{"formula": "wolframite-type MgO4W", "case": "+1.6% biaxial strain in the (001) plane", "xc": "HSE", "computed E_g [eV]": 4.83, "expt.": "unstrained MgO4W (wolframite, monoclinic, P2/c): band gap 4.06 eV"}
{"formula": "SbTe3", "sg": "P4/mmm", "xc": "LDA", "computed E_g [eV]": 0.00}
{"formula": "YTaB4", "sg": "P6/mmm", "xc": "GGA-PBEsol", "computed E_g [eV]": 0.00}
{"formula": "CsF6FrPb2", "sg": "Fm-3m", "case": "-2.4% biaxial strain in the (111) plane, other dimensions held", "xc": "B3LYP", "computed E_g [eV]": 4.26}
{"formula": "C2GaNiW4", "sg": "P-6m2", "case": "on the lattice of V4NiGaC2", "xc": "HSE", "computed E_g [eV]": 0.00}
{"formula": "Rh4Bi4Se3S", "sg": "R3", "xc": "TASK", "computed E_g [eV]": 0.52}
{"formula": "Al2Ru", "sg": "I4/mmm", "xc": "PBEsol+SOC", "computed E_g [eV]": 0.00, "expt.": "Al2Ru (Fddd): band gap 0.3 eV (polycrystal, 95% dense, Arrhenius fit of resistivity above 500 K)"}
{"formula": "Cu2O", "sg": "Pn-3m", "xc": "WC", "computed E_g [eV]": 0.54, "expt.": "band gap 2.17 eV (0 K)"}
{"formula": "ZrTi3O2S2", "sg": "P3m1", "case": "on the lattice of ZrTi3C2S2", "xc": "HSE12s", "computed E_g [eV]": 0.00}
{"formula": "ordered In0.5Al0.5N", "sg": "P3m1", "case": "+0.5% biaxial strain in the (11-20) plane", "xc": "evGW0@r²SCAN", "computed E_g [eV]": 2.07, "expt.": "In0.5Al0.5N (alloy, wurtzite, P63mc): optical gap 2.56 eV (film, sputtered on sapphire, degenerate n-type 10^20-10^21 cm-3, Burstein-Moss shifted)"}
{"formula": "ZrMoGe4", "sg": "Cmmm", "case": "on the lattice of WMoGe4", "xc": "LDA", "computed E_g [eV]": 0.00}
{"formula": "CNbSe2Ta", "sg": "C2/m", "xc": "HSE06+D3(BJ)", "computed E_g [eV]": 0.00}
{"formula": "ferroelectric orthorhombic HfO2", "case": "-2% biaxial strain in the (001) plane", "xc": "r²SCAN", "computed E_g [eV]": 4.95, "expt.": "unstrained HfO2 (amorphous): band gap 5.7 eV (electron energy loss spectroscopy)"}
{"formula": "AlMoTi2", "sg": "Fm-3m", "xc": "PBEsol+DMFT", "computed E_g [eV]": 0.00}
{"formula": "Pd3AgCu2", "sg": "P-3m1", "case": "+2.4% shear strain between [11-20] and [0001]", "xc": "HISS", "computed E_g [eV]": 0.00}
{"formula": "O3Te", "sg": "R-3c", "case": "+1.6% uniaxial strain along [0001]", "xc": "evGW@r²SCAN", "computed E_g [eV]": 3.86, "expt.": "unstrained O3Te (R-3c): band gap 3.1 eV (reanalysis of a published diffuse reflectance spectrum)"}
{"formula": "β-Sn", "case": "+3% uniaxial strain along [110]", "xc": "HISS+SOC", "computed E_g [eV]": 0.00, "expt.": "unstrained Sn (I41/amd): band gap 0 eV (a metal, no gap)"}
{"formula": "Ga3Mg2SiY6", "sg": "I4mm", "case": "-2.4% biaxial strain in the (001) plane", "xc": "HISS", "computed E_g [eV]": 0.00}
{"formula": "NScY2Zn", "sg": "P4/mmm", "xc": "HSE12s", "computed E_g [eV]": 0.00}
{"formula": "orthorhombic GaLaO3", "case": "-1.5% biaxial strain in the (001) plane", "xc": "HISS", "computed E_g [eV]": 6.19, "expt.": "unstrained GaLaO3 (Pnma): band gap 4.4 eV"}
{"formula": "BiCoS4", "sg": "C2/m", "xc": "HSE", "computed E_g [eV]": 0.00}
{"formula": "Ag2SrY", "sg": "Fm-3m", "xc": "GGA-PBEsol", "computed E_g [eV]": 0.00}
{"formula": "MgCd2HgTe4", "sg": "Pm", "case": "at 2 GPa", "xc": "r²SCAN", "computed E_g [eV]": 1.03}
{"formula": "Mg6HgS6Se", "sg": "R3m", "xc": "r²SCAN", "computed E_g [eV]": 1.67}
{"formula": "ordered Hf0.8Zr0.2S1.2Se0.8", "sg": "P3m1", "xc": "HSE06+D3(BJ)", "computed E_g [eV]": 1.26}
{"formula": "CaMg2Sb2", "sg": "P-3m1", "xc": "AK13", "computed E_g [eV]": 1.83}
{"formula": "c-BN", "case": "-1.5% uniaxial strain along [111]", "xc": "HSE", "computed E_g [eV]": 5.88, "expt.": "unstrained BN (cubic, F-43m): band gap 6.4 eV"}
{"formula": "Ag4PdSr", "sg": "P-6m2", "case": "-1% biaxial strain in the (10-10) plane", "xc": "r²SCAN", "computed E_g [eV]": 0.00}
{"formula": "Al3Cu2Nb", "sg": "P4/mmm", "case": "on the lattice of NbPd2Al3", "xc": "TM", "computed E_g [eV]": 0.00}
{"formula": "BaCu2O2", "sg": "I41/amd", "case": "+1.5% shear strain between [100] and [001]", "xc": "r²SCAN+D3(BJ)", "computed E_g [eV]": 1.59}
{"formula": "Mg2Pb3S3Se2", "sg": "R-3m", "xc": "HSE", "computed E_g [eV]": 1.04}
{"formula": "As2O3", "sg": "R3m", "xc": "GLLB-SC", "computed E_g [eV]": 5.30, "expt.": "As2O3 (monoclinic, P21/c): band gap 4.0 eV"}